DFT results

## (NO2)7Sb8(PO2)F48 (Immm)
optB86b-vdW results
magnetic moment: 0.0 Bohr magnetons per atom

## trigonal CuNb$_2$CS$_2$ (P3m1, no. 156)
GGA-PBEsol results
magnetic moment: 0.0 Bohr magnetons per atom

## monoclinic Mg$_{16}$Cr$_7$N$_{24}$S (Pm, no. 6)
r2SCAN meta-GGA results
calculated density: 3.34 g/cm³
energy relative to the most stable decomposition products: 61 meV atom⁻¹
energy of cohesion: 4.35 eV per atom

## orthorhombic Hf$_5$B$_6$ (Cmmm, no. 65), (010) surface
r2SCAN meta-GGA results
hydrogen adsorption energy calculated with the r²SCAN functional: -0.95 eV
chlorine adsorption energy calculated with the r²SCAN functional: -2.93 eV
r2SCAN adsorption energy of H relative to that of Cl: 1.98 eV

## trigonal Y$_3$C$_2$ (P$\bar{3}$m1, no. 164)
r2SCAN+rVV10 results
average volume per atom: 21 Å³ per atom

## monoclinic Pb$_7$PdZr$_8$O$_{24}$ (Cm, no. 8)
B3LYP results
average volume per atom: 15 Å³ per atom

## Cu3SI (Pnma), (010) surface, slab: large
the study of adsorption in HSE06 (starting from r2SCAN+rVV10's structures) results
HSE06 adsorption energy of CO: -0.54 eV

## orthorhombic Mg$_8$Sn (Cmcm, no. 63)
r2SCAN meta-GGA results
calculated density: 2.56 g/cm³
energy relative to the most stable decomposition products: 50 meV atom⁻¹
energy of cohesion: 1.92 eV per atom
density of states at the Fermi level: 0.39 per eV per atom

## Mg2NbN3 (C2/c)
HSE06 hybrid DFT results
theoretical min. direct gap: 1.77 eV
theoretical band gap with SOC: 1.28 eV
calculated density: 4.96 g/cm³
energy relative to the most stable decomposition products: 35 meV atom⁻¹

## delta′-NbN (P63/mmc)
GGA-PBEsol results
G-modulus: 212 GPa
E-modulus: 527 GPa
experiment: NbN (hexagonal epsilon-NbN, P63/mmc): shear modulus 200.5 GPa (ceramic, 300 K, ultrasonic interferometry); NbN (phase not stated): Young's modulus 493 GPa

## ScHf3Si4 (Pm), (012) surface
RPBE results
DFT (RPBE) adsorption energy for H*: -0.137 eV
RPBE adsorption energy of CO: -1.03 eV
energy of adsorption of H minus that of CO using the Hammer–Hansen–Nørskov revised PBE (RPBE) functional: 0.89 eV

## monoclinic aluminium tantalate (C2/m, no. 12)
r2SCAN meta-GGA results
self-trapped hole (STH) level above E$_v$: 2.07 eV
STH binding energy: 0.71 eV